Computed values

* AuCd2 (space group I4/mcm): MACE-MPA-0 (machine-learned potential) formation energy -0.14 eV/atom
* FePd3 (space group Pmmn): vdW-DF (remark: doubtful: it includes the strain energy of another functional's geometry) formation energy -0.10 eV/atom [expt.: FePd3 (Pm-3m): formation enthalpy = -63.99 kJ/mol (high-temperature direct synthesis calorimetry)]
* In4Se3S (space group P-6m2): DFT-LDA (remark: doubtful: it includes the strain energy of another functional's geometry) formation energy -0.54 eV/atom
* AlInSb2 (space group Cm): PET-OMAD-S+D3(BJ) (machine-learned potential) formation energy 0.00 eV/atom